Compound & Symmetry & Case & Theory & Remark & Highest Γ-point phonon frequency [cm⁻¹] & lab value \\
\hline
Ga$_{2}$AlAs$_{3}$ & Imm2 & ε$_{biax}$ = +4.5% in the (001) plane & GFN1-xTB (tight binding) & without LO-TO splitting & 296 & - \\
GeSb$_{2}$S$_{4}$ & R3m & external pressure of 3 GPa & rVV10 & without LO-TO splitting & 292 & - \\
LiRh$_{2}$As & Fm$\bar{3}$m & external pressure of 3 GPa & DFT-r2SCAN & without LO-TO splitting & 441 & - \\
MgZnO$_{2}$ & P3m1 & - & DFT-PBEsol & without LO-TO splitting & 535 & - \\
Ge$_{2}$ZrHfO$_{6}$ & P4/mmm & - & MACE-MPA-0 (machine-learned potential) & without LO-TO splitting & 795 & - \\
L10 PtNi & P4/mmm & external pressure of 16 GPa & AM05 & without LO-TO splitting & 310 & - \\
La$_{5}$Pb$_{3}$Br & P6$_{3}$/mcm & - & PET-OMat-S (machine-learned potential) & without LO-TO splitting & 154 & - \\
GaAl3N4 & P3m1 & +3% biaxial strain in the (0001) plane & DFT-PBEsol & without LO-TO splitting & 779 & - \\
SiSn & P6$_{3}$mc & - & DFT-PBEsol & without LO-TO splitting & 345 & - \\
Cu$_{4}$NBr & P$\bar{4}$3m & - & DFT-PBEsol & without LO-TO splitting & 695 & - \\
In2GaSb3 & Imm2 & +1.2% uniaxial strain along [100] & PET-OMat-S (machine-learned potential) & without LO-TO splitting & 191 & - \\
NaAs & P4/mmm & - & PET-MAD-S 1.6 (machine-learned potential) & without LO-TO splitting & 219 & - \\
Ca$_{3}$SiSe & Imma & - & MACE-MPA-0+D3(BJ) (machine-learned potential) & without LO-TO splitting & 240 & - \\
Na$_{4}$VSiF$_{12}$ & R$\bar{3}$m & - & MACE-MPA-0 (machine-learned potential) & without LO-TO splitting & 748 & - \\
TaSi$_{2}$C$_{3}$ & P3m1 & - & PET-MAD-S 1.6 (machine-learned potential) & without LO-TO splitting & 866 & - \\
Ca2BiNbO6 & P4/mmm & - & SevenNet-0 (machine-learned potential) & without LO-TO splitting & 732 & - \\
wurtzite GaN & P63mc & -1.2% uniaxial strain along [1-100] & optB88-vdW & without LO-TO splitting & 658 & unstrained GaN (P63mc): highest zone-centre phonon 692 cm⁻¹ (300 K, inelastic x-ray scattering) \\
HfZrSe$_{4}$ & - & 2D form, uniaxial strain ε$_{xx}$ = +2%, x ∥ shortest lattice vector & PET-MAD-S 1.6 (machine-learned potential) & without LO-TO splitting & 239 & - \\
CdI2 & - & sheet & DFT-PBEsol & without LO-TO splitting & 147 & - \\
CrTiHfN3 & P3m1 & - & MACE-MPA-0 (machine-learned potential) & without LO-TO splitting & 481 & - \\
InGaPAs & R3m & - & GFN1-xTB (tight binding) & without LO-TO splitting & 318 & - \\
In$_{2}$GaAlO$_{6}$ & P$\bar{6}$m2 & - & DFT-r2SCAN & without LO-TO splitting & 739 & - \\
Ga$_{2}$TeSe & P6$_{3}$mc & (0001) plane strained biaxially by +3%, remaining dimensions unchanged & r2SCAN+rVV10 & without LO-TO splitting & 282 & - \\
ScTiPt2 & Amm2 & - & MACE-MPA-0 (machine-learned potential) & without LO-TO splitting & 218 & - \\